Computed values

Compound  Space group  System  Method  Theoretical band gap E_g [eV]  expt.
CuY₃N  Pm3̄m  -  HSE  0.00  -
Sb₂Se₂Te  R3m  -  r2SCANh  0.74  -
GaS  C2/m  -  HSE06+D3(BJ)  2.65  GaS (phase not stated): band gap 2.5 eV (indirect, bulk)
Rb2LaBiS4  P2/m  -  PBEsol+D3(BJ)  1.96  -
Ga₅N₄P  Imm2  -  HISS+SOC  1.27  -
YCo₂P₂  I4/mmm  (100)-plane biaxial strain: -2.4%, cell clamped out of plane  HSE  0.00  -
Pd₂PtCu  P4/mmm  fixed Pd₂PtAu cell  r2SCAN+rVV10  0.00  -
ordered Cd₀.₂₅Hg₀.₂₅Zn₀.₅Se  P4̄2m  fixed CdHgZn₂S₄ cell  HSE  1.68  -
In₄Sb₃Se  I4̄2m  -  rev-vdW-DF2  0.00  -
cadmium monosulfide  P4₂/mnm  -3.6% [110] uniaxial strain, lateral dimensions fixed  evGW@r2SCAN  2.64  unstrained CdS (wurtzite, P63mc): band gap 2.5 eV
MgZn₂O₃  I4̄m2  under 2 GPa  r²SCAN  1.99  MgZn2O3 (alloy, P63mc): band gap 3.99 eV (film, optical transmission)
magnesium metasilicate ilmenite  -  uniaxial strain ε = +4.5% along [0001]  GGA-PBEsol  5.55  unstrained MgSiO3 (enstatite, Pbca): band gap 8.8 eV (300 K, normal-incidence specular reflectance)
BaTiF6  R-3m  +2.4% uniaxial strain along [11-20]  r²SCAN  5.06  -
Sr2CaGaN3  P4/mmm  -  r2SCAN0  1.22  -
ordered Ga₁.₅Al₀.₅NAs  R3m  fixed Ga₃AlN₂P₂ cell  MS-B86bl  0.00  -
CdAt₂  P4₂/nmc  -  HSE06+D3  2.14  -